Simulation summary

hexagonal WV2CrN4 (P-6m2, #187), -1.5% uniaxial strain along [0001]; r²SCAN; mean lateral strain ε_lat 0.327 %
tetragonal Co5Pt2Fe7 (P4/mmm, #123); PBEsol+SOC; average DOS within approximately ±0.4 eV of the Fermi level 0.866 states/eV per atom; maximum spin magnetic moment on a single atom 2.772 Bohr magnetons; magnitude of the largest atomic orbital magnetic moment 0.069 Bohr magnetons
orthorhombic Cu2Rh5 (Immm, #71), +2.4% uniaxial strain along [001]; PBEsol; strain energy 6.023 meV/atom; uniaxial stress (tension positive) 6.044 GPa
monoclinic CuBS2 (P21, #4), +0.75% uniaxial strain along [001]; HSE06 (remark: doubtful); average electron effective mass 1.00 mₑ
Ag5Si (Amm2), +2% uniaxial strain along [100]; PET-MAD-S 1.6 (machine-learned potential); strain energy 2.253 meV/atom; uniaxial stress (tension positive) 1.998 GPa
monoclinic VSrI4 (P2/m, #10); r2SCAN+D3(BJ); density ρ 4.639 g/cm³; mean nearest-neighbour distance 2.964 Å; a 6.876 Å; unit-cell edge length b 4.336 Å; c 7.760 Å; angle between the a and c axes of the conventional cell 91.22 °
Co3PtNi4 (P4/mmm); MACE-MPA-0 (machine-learned potential); G_H 106.9 GPa; Hill-averaged Young's modulus 276.6 GPa; elastic stiffness coefficient c11 396.8 GPa; elastic stiffness coefficient c12 105.8 GPa; elastic stiffness coefficient c13 173.6 GPa; elastic stiffness coefficient c33 312.8 GPa
tetragonal ordered Nb0.75Ta0.25Co (P4/mmm, #123); r²SCAN; bulk modulus B_0 203 GPa
orthorhombic Zn2CaO3 (Immm, #71), at 5 GPa; HSE06; a 3.116 Å; unit-cell edge length b 4.195 Å; c 10.25 Å; density ρ 5.422 g/cm³; mean nearest-neighbour distance 2.047 Å; distance from oxygen to the closest atom in its first coordination shell 1.922 Å
B2 PtTi (Pm-3m), at 16 GPa; r²SCAN; atomic volume 14.8 Å³/atom [measured: PtTi (Pm-3m) at ambient pressure: volume 16.26 Å³/atom (diffraction)]
orthorhombic In4GaAs3Bi2 (Imm2, #44); PBEsol; formation energy from the elements 0.01 eV atom⁻¹
Bi2TeO6 (Cmce); EV93; calculated E_gap 1.84 eV
tetragonal AlBa2O3Br (P4/nmm, #129); r²SCAN; Debye temperature Θ_D from the average sound velocity 284.9 K
hexagonal MoGe2 (molybdenum digermanide) (P6222, #180), +0.75% biaxial strain in the (0001) plane; HSE06; strain energy 1.773 meV/atom; average in-plane stress (σ_xx + σ_yy)/2 (tensile > 0) 2.507 GPa
trigonal Ge4Si7C (P3m1, #156), -1.5% biaxial strain in the (0001) plane; HISS; atomic volume 18.5 Å³/atom
monoclinic AlPt2Pd4La2 (C2/m, #12), +2.4% uniaxial strain along [001]; r²SCAN; distance from Pt to its farthest first-shell neighbor 2.511 Å; mean lateral strain ε_lat -0.760 %